B1WC run on trigonal CdZnTe2 [P3m1] finished: computed band gap = 1.7 eV
HSE06 run on La2Au2Al [P4/mbm] finished: electronic density of states near the Fermi level (within about 0.4 eV) = 0.588 states/eV per atom
HSE06 run on monoclinic Hf3Ge3N8 [C2] finished: computed width of the largest electronic gap close to E_F = 2.982 eV, computed highest occupied to lowest unoccupied eigenvalue gap = 2.982 eV
GGA-PBEsol run on hexagonal Ni2Sn [P63/mmc] finished: formation enthalpy = -0.2 eV atom⁻¹
BLYP run on orthorhombic Ir5RhAl6 [Cmmm], (0 1 0) surface, film 12.7 angstroms in thickness (remark: doubtful: it includes the strain energy of another functional's geometry) finished: surface energy = 1.1 J m⁻²
r²SCAN run on Mn5O8 [R-3m], neutral Mn vacancy (site 1 of 3), 26-atom cell finished: electronic density of states near the Fermi level (within about 0.4 eV) = 0.358 states/eV per atom, spin polarization ratio near the Fermi energy = 23.22 %, total spin moment per cell = 30.98 μ_B, highest spin moment of any atom = 4.115 μ_B
LDA run on tetragonal CrAl [P4/nmm], (1 0 0) surface, film 11.9 angstroms in thickness finished: electronic density of states near the Fermi level (within about 0.2 eV) = 0.691 states/eV per atom
r²SCAN run on monoclinic Cr2Hf2C3 [C2/m] (remark: without LO-TO splitting) finished: maximum zone-center phonon frequency (no LO-TO splitting) = 740 cm-1
LDA run on SrCaMgPAs [Cmc21], neutral Ca vacancy, 60-atom cell, from the pure elements (remark: doubtful: it includes the strain energy of another functional's geometry) finished: formation energy E_f = 4.5 eV
vdW-DF3-opt1 run on tetragonal Cs2TcBr4I2 [I4/mmm], neutral Va_I center, relative to the pure elements, supercell of 36 atoms (remark: doubtful: it includes the strain energy of another functional's geometry) finished: formation energy E_f = 1.3 eV
r²SCAN run on Rh5CuAl6 [Immm], (001) surface, 6.4 Å film finished: mean nearest-neighbour distance = 2.521 Å, slab thickness between the outermost nuclei = 4.448 Å, smallest interatomic separation = 2.458 Å
MACE-MPA-0+D3(BJ) (machine-learned potential) run on monoclinic Ga7AlP7As [Cm], Ge_P center (site 1 of 7), 1/14 substitution finished: substitutional energy = 1.2 eV
HSE06 run on tetragonal SrNbNO2 [I4cm] finished: computed band gap = 2.8 eV; vs lab value: SrNbNO2 (perovskite, I4/mcm): band gap 1.8 eV (powder, UV-vis diffuse reflectance spectroscopy)
HSE06 run on orthorhombic Ca6Ir6AlGa2 [Immm] finished: electronic density of states near the Fermi level (within about 0.4 eV) = 0.293 states/eV per atom
optB86b-vdW run on VW2GeSi5 [I4mm] finished: electronic density of states near the Fermi level (within about 0.4 eV) = 0.265 states/eV per atom
r²SCAN run on Ti4Ta3NbC8 [C2/m], P substituting for C (site 2 of 4), 6.25% P finished: unit cell dimension a = 20.58 Å, unit-cell parameter b = 3.144 Å, c lattice constant = 5.446 Å, ⟨d_NN⟩ (dopant site, 6-fold coordination) = 2.357 Å, ΔV/V (per-atom volumes) = 2.882 %